DFT (r2SCAN) predicts that hexagonal CaAlSn (#187) has a density of 3.90 g/cm³, a cohesive energy of 3.43 eV/atom and a states at Fermi level of 0.264 per eV per atom.
DFT (r2SCAN) predicts that orthorhombic Ni$_2$Si$_3$P$_5$ (#44) has a volume of 17.0 Å³ per atom.
r2SCAN+rVV10 gives adamite (Zn$_2$(AsO$_4$)(OH)) a formation energy of -1.52 eV per atom. Experiment gives it a formation enthalpy of -1402 kJ/mol (powder, 298.15 K, acid-solution calorimetry in 5 N HCl).
DFT (r2SCAN) predicts that monoclinic RbIBr$_2$ (#11) has an electronic permittivity of 3.92.
DFT (r2SCAN) gives CaCdPb2 (P4/mmm) a share of sunlight that a flat surface absorbs of 21 %, a plasmonic quality −ε1/ε2 at 633 nm of 1.49, a reflectance at 633 nm of 79 %, a transmittance of daylight through a film 10 nm thick of 30 % and a contrast of the reflectance between polarisations at 633 nm of 6 points.
DFT (r2SCAN) gives orthorhombic KHgScTe$_3$ (#63) a density of 5.62 g/cm³, an energy above competing phases of 43 meV/atom and a cohesive energy of 3.04 eV/atom.
DFT (r2SCAN) gives tetragonal YbYInH$_2$ (#107) a magnetic moment of 0.00 μB per atom.
DFT (r2SCAN) predicts that rocksalt AgO (wavelength: 633, thickness: 10) has a least plasma energy over polarisations of 6.78 eV, a width of the clear window above the lowest plasmon of 0.01 eV, a reflectance at 633 nm of 94 %, a plasmonic quality −ε1/ε2 at 633 nm of 9.22, a lightness L* of 96 and a redness a* of -7.
DFT (r2SCAN) predicts that Sr2Bi2IBr (P4mm) has a least plasma energy over polarisations of 0.37 eV, a share of sunlight that a flat surface absorbs of 40 %, a plasmonic quality −ε1/ε2 at 633 nm of 0.87, a reflectance at 633 nm of 68 % and a transmittance of daylight through a film 10 nm thick of 84 %.
a calculation of effective masses (r2SCAN on HSE06's structure, without spin-orbit coupling) gives cubic BN (#216) a hole mass in the lightest direction of 0.62 mₑ, a hole mass in the heaviest direction of 0.62 mₑ, a holes' distance to the next band at their edge of 0.00 eV, a least vertical distance from the electrons' band to the next, near its edge, in r2SCAN of 4.88 eV and a holes' least distance to the next band, among the states near their edge of 0.00 eV.
r2SCAN+rVV10 predicts that Ruddlesden-Popper Sr$_2$TiO$_4$ has a density of 5.06 g/cm³, an energy above competing phases of -10 meV/atom and a cohesive energy of 6.30 eV/atom. Measurements on it find a density of 4.7 g/cm³.
DFT (r2SCAN) gives monoclinic Li$_2$OsO$_4$ (#12) a density of 5.77 g/cm³, an energy above competing phases of 45 meV/atom and a cohesive energy of 4.83 eV/atom.
the Bethe-Salpeter equation (on r2SCAN's bands) predicts that monoclinic Zn$_2$PdBr$_6$ (#5) has a binding energy of the lowest singlet exciton by the Bethe-Salpeter equation of 1.230 eV, a height of the first bright exciton above the lowest singlet of 862 meV and a height of the lowest singlet exciton above the lowest triplet of 570.6 meV.
DFT (r2SCAN) predicts that ferroelectric LiNbO3 (R3c) has a hydrostatic piezoelectric coefficient of 6.7 pC/N, a least principal strain coefficient in a field along the polar axis of -0.3 pC/N, a largest piezoelectric shear coefficient of 85.0 pC/N and a largest coupling of a shear thickness vibration of 51.9 %.
r2SCAN+rVV10 predicts that AgScOBr (Pmmn) has a formation energy of -2.10 eV per atom.
DFT (r2SCAN) gives orthorhombic ZnBe(CN$_2$)$_2$ (#21) (remark: without LO-TO splitting) a highest zone-center phonon of 2116 cm⁻¹.
DFT (PBEsol) predicts that HfRhGe (P-62m) has a magnetic moment of 0.00 μB per atom.
DFT (r2SCAN) gives Ca3P (Pnma) a calculated band gap of 0.00 eV.
DFT (PBEsol) predicts that tetragonal Ti$_2$Ta$_5$In (#123) has a density of 13.07 g/cm³ and a states at Fermi level of 1.12 per eV per atom.
PBEsol with the coupling to phonons gives LuHfW3Re (R3m) a Sommerfeld coefficient γ of 7.61 mJ/(mol K²).
r2SCAN+D4 predicts that orthorhombic (NF$_3$)(BrF$_5$) (#36) has a density of 2.84 g/cm³ and an energy above competing phases of 8 meV/atom.
r2SCAN+rVV10, for the best-conducting or the mean polarisation gives orthorhombic KNa$_2$Bi$_3$ (#47) an energy of the lowest plasmon for the best-conducting or the mean polarisation of 3.69 eV.
DFT (r2SCAN) predicts that monoclinic NaCa$_2$IO$_6$ (#14) has a lattice thermal conductivity in its best direction at 300 K by the Boltzmann equation in r2SCAN of 2.79 W/(m K), a free path beyond which half of the heat is carried at 300 K by the Boltzmann equation in r2SCAN of 19.4 nm, a mean lattice thermal conductivity with one isotope of each element at 300 K by the Boltzmann equation in r2SCAN of 2.62 W/(m K) and a share of the heat-carrying phonons' scattering that is by four-phonon collisions at 300 K by the Boltzmann equation in r2SCAN of 13 %.
hybrid DFT (HSE06) gives orthorhombic BaSn$_2$O$_5$ (#65) a calculated band gap of 2.35 eV.